## Al2AsSb (space group Pmm2)
PBE results
formation energy: -0.30 eV per atom

## calcite-type InBO3 (space group R-3c)
PBEsol results
formation energy: -2.11 eV per atom

## tetragonal BaHf₂O₆Pb (space group No. 121)
SevenNet-0 (machine-learned potential) results
formation energy: -3.01 eV per atom

## PdTa2S4TeSe (space group Cm)
LAK results
remark: doubtful: it includes the strain energy of another functional's geometry
formation energy: -0.78 eV per atom

## Zr2SiGe (space group P21/m)
PET-OMAD-S (machine-learned potential) results
formation energy: -0.97 eV per atom

## GaAl2PAs2 (space group P3m1)
PBE results
formation energy: -0.50 eV per atom

## PdF2-type F₂Mg
PBEsol results
formation energy: -3.52 eV per atom
expt.: F2Mg (rutile, P42/mnm): formation enthalpy = -1124 kJ/mol, or -3.883 eV/atom

## monoclinic TiW₆ (space group No. 12)
LDA results
remark: doubtful: it includes the strain energy of another functional's geometry
formation energy: -0.07 eV per atom

## monoclinic O₉Pb₃Ti₂Zr (space group No. 6)
PBEsol results
formation energy: -2.45 eV per atom

## V2CO (space group R-3m)
PBE results
remark: doubtful: it includes the strain energy of another functional's geometry
formation energy: -1.17 eV per atom

## D022 Al₃Ta
r²SCAN results
formation energy: -0.37 eV per atom
expt.: formation enthalpy = -95.3 kJ/mol (298 K, Knudsen effusion mass spectrometry)

## Li2Ag2SO (space group Immm)
PBE results
formation energy: -0.85 eV per atom

## monoclinic S₅Se₃Sn₂Ti₂ (space group No. 6)
r²SCAN+rVV10 results
remark: doubtful: it includes the strain energy of another functional's geometry
formation energy: -0.93 eV per atom

## orthorhombic N₃Ti₂Zr (space group No. 71)
PBEsol results
remark: doubtful: it includes the strain energy of another functional's geometry
formation energy: -1.89 eV per atom

## monoclinic C₆GePbSi₆Sn₂ (space group No. 6)
rSCAN results
remark: doubtful: it includes the strain energy of another functional's geometry
formation energy: 0.37 eV per atom

## cubic Ag₂O
optB88-vdW results
formation energy: -0.20 eV per atom
expt.: formation enthalpy = -31 kJ/mol (298 K, Kubaschewski thermochemical tables)